DFT results

MgZrPdHg (F-43m, #216) | HSE06 hybrid DFT | V/N 18.9 Å3/atom
LiCu3 (Pm-3m) | PET-MAD-S 1.6 (machine-learned potential) | V/N 11.5 Å3/atom
FeSi2 (Cmce, #64) | PET-MAD-S 1.6 (machine-learned potential) | V/N 12.1 Å3/atom; vs experiment: volume = 12.54 Å³/atom (diffraction)
Sc2Mn4SiGeC2 (Amm2, #38) | DFT (PBEsol) | V/N 12.5 Å3/atom
Y5Nb2O12 (C2/m, #12), -1% biaxial strain in the (001) plane | MACE-MPA-0 (machine-learned potential) | V/N 13.6 Å3/atom
SrAsH (R3m, #160) | DFT (PBEsol) | V/N 21.4 Å3/atom
Fr2PdF5 (P4/mmm, #123), +1% biaxial strain in the (001) plane | PET-MAD-S 1.6 (machine-learned potential) | V/N 22.3 Å3/atom
SiGe3 (P3m1, #156) | SCAN | V/N 22.1 Å3/atom
MnPt3O6 (Cmmm) | DFT (PBEsol) (remark: not the ground state) | V/N 11.3 Å3/atom
C16H6Cl2N4 (P21/c, #14) | r2SCAN+D3(BJ) | V/N 11.2 Å3/atom; vs experiment: volume = 11.69 Å³/atom (296 K, diffraction)
CaPd5AlGa (Cmmm, #65) | DFT (PBEsol) | V/N 15.5 Å3/atom
Zr6Ge2N (P-31m, #162) | HSE06 hybrid DFT | V/N 20.3 Å3/atom
AgBC4N4 (P-43m, #215), at 6 GPa | r2SCAN meta-GGA | V/N 16.9 Å3/atom
C18H10Cl2O2S2 (P-1, #2) | PET-MAD-S 1.6+D3(BJ) (machine-learned potential) | V/N 11.2 Å3/atom; vs experiment: volume = 11.20 Å³/atom (130 K, diffraction)
VOF2 (C2/c) | r2SCAN meta-GGA | V/N 11.9 Å3/atom
Fe3Au8 (C2/m, #12) | SevenNet-l3i5 (machine-learned potential) (remark: doubtful: it relaxed to a cell whose proportions differ from the given one's by over 8%) | V/N 16.5 Å3/atom
Ca2ZrPdO6 (Fm-3m, #225) | DFT-LDA | V/N 12.1 Å3/atom
Se (C2221, #20), -3% uniaxial strain along [010] | r2SCAN+D3(BJ) (remark: doubtful: it relaxed to a cell whose proportions differ from the given one's by over 8%) | V/N 28.7 Å3/atom; vs experiment: unstrained Se (P21/c): volume = 29.81 Å³/atom (299 K, diffraction)
CaTaNO2 (P4mm, #99) | HISS+SOC | V/N 13.1 Å3/atom
InSbF6 (C2/m, #12) | r2SCAN meta-GGA | V/N 17.7 Å3/atom
GeSnO3 (Pm-3m, #221) | MACE-MPA-0 (machine-learned potential) | V/N 13.2 Å3/atom
GdSn (Pm-3m, #221) | r2SCAN meta-GGA | V/N 27.5 Å3/atom
C5H5FBrN (P21/m) | PET-OMat-S+D3(BJ) (machine-learned potential) | V/N 12.5 Å3/atom
Sc2GaF9 (P-3m1) | HSE06 hybrid DFT | V/N 15.5 Å3/atom